| formula | space group | system | functional | remark | bulk elastic modulus [GPa] | experimental value |
|---|---|---|---|---|---|---|
| monoclinic AlB$_3$N$_2$P$_2$ | Cm | - | GFN1-xTB (tight binding) | - | 163 | - |
| cubic RuSi$_2$ | Fm-3m | - | PET-OMat-S (machine-learned potential) | doubtful: the cell is unstable against strain in DFT | 168 | - |
| cubic CoNb | Pm-3m | - | DFT (PBEsol) | - | 206 | - |
| cubic As$_4$Hf$_3$ | I-43d | - | PET-OMat-S (machine-learned potential) | - | 120 | - |
| Mn2NiHgAl4 | Pmmm | - | PET-OMat-S (machine-learned potential) | - | 117 | - |
| rhombohedral Sb$_2$Se$_3$ | - | - | PET-OMat-S+D3(BJ) (machine-learned potential) | - | 40 | Sb2Se3 (Pnma): bulk modulus = 32.7 GPa (powder, pressure-volume equation of state) |
| trigonal Al$_6$AsN$_3$P$_2$ | P3m1 | - | MACE-MPA-0 (machine-learned potential) | - | 113 | - |
| cubic PtSe | Fm-3m | lattice parameters set to PdSe values | DFT (PBE) | - | 128 | - |
| rhombohedral Al$_3$O$_6$Sc | R3 | - | MACE-MPA-0 (machine-learned potential) | - | 204 | - |
| orthorhombic AsGa$_3$P$_2$ | Imm2 | - | GFN1-xTB (tight binding) | - | 65 | - |
| tetragonal O$_4$SbSc | I-4 | - | revPBE+D3(BJ)-ATM | - | 8 | - |
| cubic GaGeSc$_3$ | Pm-3m | - | PBE+rVV10L | - | 60 | - |
| thortveitite (Sc2Si2O7) | C2/m | - | CHGNet 0.3.0 (machine-learned potential) | - | 144 | - |
| hexagonal N$_5$NbTa$_4$ | P-6m2 | - | DFT (PBEsol) | - | 359 | - |
| Ga3PAs2 | Imm2 | - | MACE-MPA-0 (machine-learned potential) | - | 73 | - |
| RuCoNi2Si8 | P2/m | - | DFT-LDA | - | 178 | - |
| trigonal AuCuNi$_2$Sn$_2$ | P-3m1 | - | PET-OMat-S (machine-learned potential) | - | 119 | - |
| tetragonal N$_2$ScY | P4/mmm | - | DFT (PBE) | - | 174 | - |
| rhombohedral F$_6$PtZn | R-3 | - | PET-OMat-S (machine-learned potential) | - | 34 | - |
| NaCl-type MnTe | - | lattice parameters set to CrTe values | DFT (PBE) | - | 44 | unstrained MnTe (P63/mmc): bulk modulus = 54 GPa |
| inverse perovskite Ba$_3$OPb | - | - | r2SCAN meta-GGA | - | 39 | - |
| Ti2MoPt | Fm-3m | - | DFT (PBE) | - | 194 | - |
| cubic Cd$_3$Se$_4$Zn | P-43m | - | DFT (PBEsol) | - | 55 | - |
| trigonal CTiW | P3m1 | - | SevenNet-l3i5 (machine-learned potential) | - | 226 | - |
| trigonal CSi$_3$ | P3m1 | - | GFN1-xTB (tight binding) | - | 116 | - |
| hexagonal NaSbSn | P6$_3$mc | - | DFT (PBEsol) | - | 24 | - |
| cubic CN$_3$V$_4$ | Pm-3m | lattice parameters set to Ti$_4$CN$_3$ values | PET-OMat-S (machine-learned potential) | - | 188 | - |
| tetragonal GeHfZn$_2$ | P4/mmm | - | PET-OMat-S (machine-learned potential) | - | 94 | - |
| tetragonal As$_3$HgZn$_4$ | P4/mmm | - | optB88-vdW | - | 28 | - |
| cubic Fe$_3$NPd | Pm-3m | - | DFT (PBEsol) | - | 216 | - |
| hexagonal O$_2$W | P6$_3$/mmc | - | PBE+D3(BJ) | - | 110 | - |
| SrCaSn2O6 | P4/mmm | - | DFT (PBE) | - | 146 | - |